monoclinic Li₂VCrO₄ (C2/m, no. 12), +3% uniaxial deformation along [001] | PBE | cell length a 9.867 Å | b 2.890 Å | length of lattice vector c 5.119 Å | density 4.167 g/cm³ | mean nearest-neighbour (NN) spacing 2.040 Å | shortest center-to-vertex distance in the O coordination polyhedron 2.006 Å
thortveitite (Sc₂Si₂O₇) (C2/m, no. 12) | PBE | cell length a 6.558 Å | b 8.590 Å | length of lattice vector c 4.737 Å | density 3.295 g/cm³ | mean nearest-neighbour (NN) spacing 1.724 Å | conventional unit-cell parameter β 102.9 ° [experiment: a = 6.503, b = 8.498, c = 4.682 Å (structure refinement, on the paper's own axes), density 3.39 g/cm³]
tetragonal Lu₂VCrO₆ (P4/mmm, no. 123) | PBEsol | theoretical energy gap 0.0 eV
orthorhombic YScCo₂Ga₁₀ (Pmmm, no. 47) | PBEsol (remark: doubtful: it includes the strain energy of another functional's geometry) | enthalpy of formation -0.5 eV atom⁻¹
hexagonal W₂SSe₃ (P6̄m2, no. 187) | rev-vdW-DF2 | energy measured from that of the P3̄m1 ordering with an unlike-pair fraction of 20% 1.383 meV atom⁻¹
trigonal HfSnSSe₃ (P3m1, no. 156) | PBE+D3(BJ) | softest optical mode frequency at q = 0 (negative if unstable) 25.01 cm^-1
Sn4SSeTe2, sheet | rev-vdW-DF2 | mean nearest-neighbour (NN) spacing 2.779 Å | separation of the outermost nuclei along the surface normal 8.842 Å | cell length a 4.307 Å | b 4.618 Å | first-shell ⟨d⟩ at the Sn site 2.847 Å
trigonal Hg₂SSe (P3m1, no. 156), -2% biaxial strain parallel to (0001) | Stillinger-Weber (force field) | strain energy 6.728 meV atom⁻¹ | average in-plane stress (tensile positive) -2.058 GPa
rhombohedral CSi₃ (R3̄m, no. 166) | revTPSS | mean atomic volume 15 Å³/atom
NaCl-type AgCl, +1% biaxial strain parallel to (001) | TASK | theoretical min. direct gap 4.932 eV [experiment: unstrained AgCl (Fm-3m): smallest direct gap 5.1 eV (roughly, at an unstated temperature, from the absorption edge)]
MgZnO2 (P3m1) | PET-MAD-S 1.6 (machine-learned potential) | mean atomic volume 12 Å³/atom
hexagonal ZnSe (P6₂22, no. 180) | Stillinger-Weber (force field) | mean atomic volume 22 Å³/atom [experiment: ZnSe (F-43m): volume 22.55 Å³/atom (diffraction)]
hexagonal KLiSO₄ | r²SCAN (remark: doubtful: it includes the strain energy of another functional's geometry) | enthalpy of formation -2.1 eV atom⁻¹
tetragonal Cs₂Pb₂Cl₃Br₃ (P4̄m2, no. 115) | PBEsol | enthalpy of formation -1.5 eV atom⁻¹
tetragonal VO (I4/mmm, no. 139), shear strain of +3.6% between the [110] and [001] directions | LDA | D(E) averaged from about 0.4 eV below to about 0.4 eV above EF 0.799 states/eV per atom | max. atomic spin moment ms 1.411 μB | strain energy -2.132 meV atom⁻¹ | shearing stress -2.167 GPa
trigonal ZrSnSSe₃ (P3m1, no. 156), +2.4% biaxial strain parallel to (0001) | r²SCAN+rVV10 | theoretical min. direct gap 1.375 eV
tetragonal SnMgS₂ (P4/mmm, no. 123) | rVV10 | enthalpy of formation -1.0 eV atom⁻¹
triclinic B₄N₂AsP (P1, no. 1), +2% uniaxial deformation along [001] | PBE | mean atomic volume 10 Å³/atom
W3MoO12 (Pmm2), +2.4% uniaxial strain along [010] | PBE0@PBE | theoretical min. direct gap 2.576 eV
monoclinic In₈TeSSe₆ (Cm, no. 8), -0.8% biaxial strain parallel to (100) | PET-MAD-S 1.6+D3(BJ) (machine-learned potential) | strain energy 0.934 meV atom⁻¹ | average in-plane stress (tensile positive) -0.666 GPa
hexagonal ZrTa₈AlC₆ (P6̄m2, no. 187), -0.8% biaxial strain parallel to (0001) | PBEsol | mean atomic volume 13 Å³/atom
tetragonal CoNiP₂ (P4/mmm, no. 123) | MACE-MPA-0 (machine-learned potential) | enthalpy of formation 0.0 eV atom⁻¹
3C-SiC (F4̄3m, no. 216) | GFN1-xTB (tight binding) | relative total energy (P63mc phase taken as zero) -14.24 meV atom⁻¹
trigonal Cu₂AlGaO₄ (P3̄m1, no. 164), -2% biaxial strain parallel to (0001) | TPSS | mean atomic volume 10 Å³/atom